PBEsol predicts that In4As2PSb (I-4, no. 82) (biaxial ε_∥ = +1%, (001) plane) (remark: without LO-TO splitting) has a maximum zone-center phonon frequency (no LO-TO splitting) of 289 cm⁻¹. HSE06 gives Y4Au3Cd (P4/mmm, no. 123) (in the unit cell of Y4Au3Zn) (remark: without LO-TO splitting) a maximum zone-center phonon frequency (no LO-TO splitting) of 183 cm⁻¹. SevenNet-l3i5 (machine-learned potential) gives Cd2Ag3 (Immm, no. 71) (remark: without LO-TO splitting) a maximum zone-center phonon frequency (no LO-TO splitting) of 128 cm⁻¹. HSE06 predicts that ordered Al0.25In0.75S (Pm-3m, no. 221) (remark: without LO-TO splitting) has a maximum zone-center phonon frequency (no LO-TO splitting) of 239 cm⁻¹. PBEsol gives Co3Al (Fm-3m, no. 225) (remark: without LO-TO splitting) a maximum zone-center phonon frequency (no LO-TO splitting) of 360 cm⁻¹. SevenNet-l3i5 (machine-learned potential) predicts that MgCd2Sn (P4/mmm, no. 123) (remark: without LO-TO splitting) has a maximum zone-center phonon frequency (no LO-TO splitting) of 143 cm⁻¹. r²SCAN gives pyrochlore Lu2V2O7 (Fd-3m) (remark: without LO-TO splitting) a maximum zone-center phonon frequency (no LO-TO splitting) of 730 cm⁻¹. r²SCAN predicts that alpha-Ge3N4 (uniaxial strain ∥ [11-20]: +1.2%) (remark: without LO-TO splitting) has a maximum zone-center phonon frequency (no LO-TO splitting) of 897 cm⁻¹. Experimentally, unstrained Ge3N4 (Fd-3m) has a highest zone-centre phonon of 854 cm⁻¹ (polycrystal, Raman). r²SCAN gives Mn6InGaC2 (Fm-3m) (+2% uniaxial strain along [001]) (remark: without LO-TO splitting) a maximum zone-center phonon frequency (no LO-TO splitting) of 638 cm⁻¹. MACE-MPA-0 (machine-learned potential) gives Ca2InSbO6 (C2/m, no. 12) (remark: without LO-TO splitting) a maximum zone-center phonon frequency (no LO-TO splitting) of 700 cm⁻¹. rVV10 predicts that BiSAt (P21/m) (+4.5% uniaxial strain along [100]) (remark: without LO-TO splitting) has a maximum zone-center phonon frequency (no LO-TO splitting) of 233 cm⁻¹. HSE06 predicts that Ti3Ag (P4/mmm, no. 123) (remark: without LO-TO splitting) has a maximum zone-center phonon frequency (no LO-TO splitting) of 273 cm⁻¹. PBEsol predicts that Cs3O4F (I4/mmm) (remark: without LO-TO splitting) has a maximum zone-center phonon frequency (no LO-TO splitting) of 1193 cm⁻¹. HSEsol predicts that NbAl (Cmcm, no. 63) (remark: without LO-TO splitting) has a maximum zone-center phonon frequency (no LO-TO splitting) of 486 cm⁻¹. r²SCAN gives LaHfSbO6 (P312, no. 149) (remark: without LO-TO splitting) a maximum zone-center phonon frequency (no LO-TO splitting) of 660 cm⁻¹. r²SCAN predicts that YLaAl2O6 (R-3, no. 148) (remark: without LO-TO splitting) has a maximum zone-center phonon frequency (no LO-TO splitting) of 659 cm⁻¹. vdW-DF-cx gives CaAlF6 (Fm-3m, no. 225) (+1.5% [111] uniaxial strain, lateral dimensions fixed) (remark: without LO-TO splitting) a maximum zone-center phonon frequency (no LO-TO splitting) of 571 cm⁻¹. rVV10 gives Xe (Pm-3n, no. 223) (remark: without LO-TO splitting) a maximum zone-center phonon frequency (no LO-TO splitting) of 80 cm⁻¹. PBEsol gives Ti2Se (P63/mmc, no. 194) (in the unit cell of Ti2Te) (remark: without LO-TO splitting) a maximum zone-center phonon frequency (no LO-TO splitting) of 254 cm⁻¹. rVV10 predicts that ZnAu2F8 (C2/m, no. 12) (remark: without LO-TO splitting) has a maximum zone-center phonon frequency (no LO-TO splitting) of 564 cm⁻¹. r2SCAN+rVV10 predicts that SrPb2O2F2 (C2/m) (remark: without LO-TO splitting) has a maximum zone-center phonon frequency (no LO-TO splitting) of 451 cm⁻¹. r²SCAN gives CsSrH2F (P4/mmm, no. 123) (remark: without LO-TO splitting) a maximum zone-center phonon frequency (no LO-TO splitting) of 1049 cm⁻¹. r²SCAN gives NbMoSi4C6 (P3m1, no. 156) (remark: without LO-TO splitting) a maximum zone-center phonon frequency (no LO-TO splitting) of 807 cm⁻¹. PBEsol gives GaAlB2P4 (Pm, no. 6) ((100) in-plane biaxial strain of -2.4%, no out-of-plane cell relaxation) (remark: without LO-TO splitting) a maximum zone-center phonon frequency (no LO-TO splitting) of 752 cm⁻¹. MACE-MPA-0 (machine-learned potential) gives Ba3O2Se (P-3m1, no. 164) (remark: without LO-TO splitting) a maximum zone-center phonon frequency (no LO-TO splitting) of 342 cm⁻¹. r²SCAN gives Sn6S2SeTe3 (C2/m, no. 12) (remark: without LO-TO splitting) a maximum zone-center phonon frequency (no LO-TO splitting) of 149 cm⁻¹. PBEsol predicts that IrNiSi4 (R-3m) (remark: without LO-TO splitting) has a maximum zone-center phonon frequency (no LO-TO splitting) of 385 cm⁻¹. PBEsol predicts that Ba2Au3Ge (Pmm2) (remark: without LO-TO splitting) has a maximum zone-center phonon frequency (no LO-TO splitting) of 198 cm⁻¹. PBEsol gives BeZnB (F-43m) (remark: without LO-TO splitting) a maximum zone-center phonon frequency (no LO-TO splitting) of 514 cm⁻¹. PBEsol gives ZrTi2CuIn2 (I4/mmm, no. 139) (remark: without LO-TO splitting) a maximum zone-center phonon frequency (no LO-TO splitting) of 254 cm⁻¹. PBEsol predicts that PbGe2SSe2 (P-3m1, no. 164) (remark: without LO-TO splitting) has a maximum zone-center phonon frequency (no LO-TO splitting) of 211 cm⁻¹. MACE-MPA-0 (machine-learned potential) gives Rb2HgBi (Cmcm, no. 63) (remark: doubtful: it relaxed to a cell whose proportions differ from the given one's by over 8%; without LO-TO splitting) a maximum zone-center phonon frequency (no LO-TO splitting) of 103 cm⁻¹.